Simulation summary

When the monoclinic WMo(100) surface (C2/m) (8.9 Å film) is calculated with r2SCAN+SOC, the D(E) averaged from about 0.2 eV below to about 0.2 eV above E<sub>F</sub> is 0.729 states/eV per atom.
We ran HSE06@PBE on monoclinic Si (C2/m) and found that its calculated band gap is 0.79 eV. In experiments on Si (phase not stated), the band gap is 1.12 eV (298 K, indirect, bulk).
When the cubic NiCoAl(110) surface (F-43m) (7.8 Å film) is calculated with MEAM (force field), the surface energy γ is 1.03 J m⁻².
When a (0001)-oriented film of SiO<sub>2</sub> (about 7 Å thick, with Se for the outermost O) is calculated with DFT (PBEsol), the electron affinity is 4.12 eV.
We ran rev-vdW-DF2 on a nanosheet of orthorhombic WSeTe (Pnnm) (2 layers) and found that its electron affinity is 3.85 eV.
We ran RPBE on Fe substituting for Co in HfCo2 (Fd-3m) (1 in 16) (remark: doubtful) and found that its degree of spin polarisation around E<sub>F</sub> is -30.30 %, its cell spin magnetic moment is 9.827 μB and its maximum atom-resolved spin moment is 1.781 μB.
When a nanosheet of SnGeO<sub>4</sub> is calculated with DFT (PBEsol), the VBM depth below vacuum is 8.43 eV.
We ran DFT (PBE) on zinc-blende InP and found that its Voigt–Reuss–Hill shear modulus is 31.26 GPa, its polycrystalline Young's modulus (Hill) is 79.91 GPa, its second-order elastic constant C<sub>11</sub> is 87.56 GPa, its second-order elastic constant C<sub>12</sub> is 46.26 GPa, its second-order elastic constant C<sub>44</sub> is 41.28 GPa and its ν<sub>VRH</sub> is 0.278. Experimentally, it has a shear modulus of 33 GPa, a Young's modulus of 89 GPa, a C11 of 102 GPa (zincblende), a C12 of 57.6 GPa (single crystal, 298 K), a C44 of 45.6 GPa (298 K) and a Poisson's ratio of 0.292 (isotropic average of measured elastic constants).
We ran PBE+D3(BJ) on a nanosheet of 2H-WSSe (P6<sub>3</sub>mc) (3 layers) and found that its m<sub>e</sub>* is 0.59 m0.
We ran r2SCAN meta-GGA on tetragonal HfAl (P4/mmm) and found that its lattice constant a is 2.991 Å and its length of lattice vector c is 4.143 Å.
We ran PBE+D3 on rhombohedral BiSbSeTe<sub>2</sub> (R3m) (remark: doubtful: the gap is so narrow that the bands may be inverted) and found that its m<sub>e</sub>* is 0.14 m0.
We ran LAK on tetragonal Cd<sub>2</sub>SeS (P-4m2) and found that its highest zone-center phonon frequency of the computed cell is 263.9 cm⁻¹.
When CaGe2Sn3O6 (Cm) is calculated with MACE-MPA-0 (machine-learned potential), the highest zone-center phonon frequency of the computed cell is 483.0 cm⁻¹.
We ran HSE06@PBE on the rhombohedral Na<sub>3</sub>YCl<sub>6</sub>(11-20) surface (R-3) (14.1 Å film) and found that its electron affinity is 2.00 eV.
When a nanosheet of orthorhombic SnGeS<sub>2</sub> (Pmc2<sub>1</sub>) (2 layers) is calculated with r2SCAN+rVV10 (remark: doubtful), the electron affinity is 3.95 eV.
When the trigonal Mg<sub>3</sub>Zn<sub>2</sub>CdTe<sub>6</sub>(10-10) surface (P31m) (20.1 Å film) is calculated with DFT (PBEsol), the VBM depth below vacuum is 5.50 eV.
We ran DFT (PBEsol) on an Au-on-Rh substitution in CuAl2-type Zr<sub>2</sub>Rh (1 in 8) and found that its ΔE<sub>sub</sub> is 0.34 eV.
When trigonal LuCoTeSe (P3m1) is calculated with revPBE (remark: doubtful: it includes the strain energy of another functional's geometry), the formation energy is -0.50 eV per atom.
We ran DFT-LDA on As substituting for S (site 1 of 5) in Sn3S5Se (P3m1) (1 in 20) (remark: doubtful) and found that its cell spin magnetic moment is 0.099 μB and its maximum atom-resolved spin moment is 0.036 μB.
We ran DFT (PBEsol) on the alpha-ZnP<sub>2</sub>(001) surface (4.6 Å film) and found that its nearest-neighbor distance averaged over all atoms is 2.215 Å, its vertical distance between the film's topmost and bottommost nuclei is 2.788 Å and its minimum nearest-neighbour distance is 2.171 Å.
When a neutral O monovacancy (next to 1 Nb and 1 Ti) in tetragonal Ba<sub>2</sub>NbTiO<sub>6</sub> (P4/mmm) (30-atom cell, from the pure elements) is calculated with DFT (PBEsol), the formation enthalpy is 6.24 eV.
When the (11-20) surface of FeCoNi (P3m1) (4.9 Å film) is calculated with SevenNet-0 (machine-learned potential), the surface energy γ is 2.08 J m⁻².
When the rhombohedral CdZnSSe(11-20) surface (R3m) (12.0 Å film) is calculated with DFT (PBEsol), the electron affinity is 4.23 eV.
We ran r2SCAN meta-GGA on a nanosheet of triclinic In<sub>2</sub>GaSe<sub>3</sub> (P1) (2 layers) and found that its VBM depth below vacuum is 5.83 eV.
We ran PBE+D3(BJ) on a neutral Se monovacancy (site 6 of 7) in trigonal Mo<sub>4</sub>SSe<sub>7</sub> (P3m1) (36-atom cell, from the pure elements) and found that its formation enthalpy is 3.01 eV.
We ran HSE06 hybrid DFT on a nanosheet of rhombohedral Bi<sub>2</sub>Te<sub>3</sub> (R-3m) (2 layers) and found that its VBM depth below vacuum is 5.22 eV. As measured, Bi2Te3 (R-3m) has an ionisation energy of 5.3 eV (photoemission threshold).
When the rutile GeO<sub>2</sub>(001) surface (4.4 Å film) is calculated with DFT (PBEsol) (remark: doubtful: it includes the strain energy of another functional's geometry), the surface energy γ is 2.57 J m⁻².
We ran PBE0 on monoclinic Sc<sub>3</sub>InAl<sub>2</sub>N<sub>6</sub> (Cm) and found that its calculated band gap is 3.05 eV.
We ran DFT (PBE) on the orthorhombic KLaHf<sub>2</sub>O<sub>6</sub>(100) surface (Imm2) (5.9 Å film) and found that its nearest-neighbor distance averaged over all atoms is 2.088 Å, its vertical distance between the film's topmost and bottommost nuclei is 4.812 Å and its minimum nearest-neighbour distance is 1.945 Å.
When hexagonal Ta<sub>3</sub>NbW<sub>2</sub>C<sub>6</sub> (P-62m) is calculated with DFT-LDA, the V/N is 10.8 Å³/atom.
We ran MACE-MPA-0 (machine-learned potential) on the InSb-I(110) surface (9.4 Å film) and found that its surface energy γ is 0.39 J m⁻².
When a neutral Ti monovacancy in hexagonal TiNbAlC (P-6m2) (32-atom cell, from the pure elements) is calculated with DFT (PBEsol), the formation enthalpy is 5.16 eV.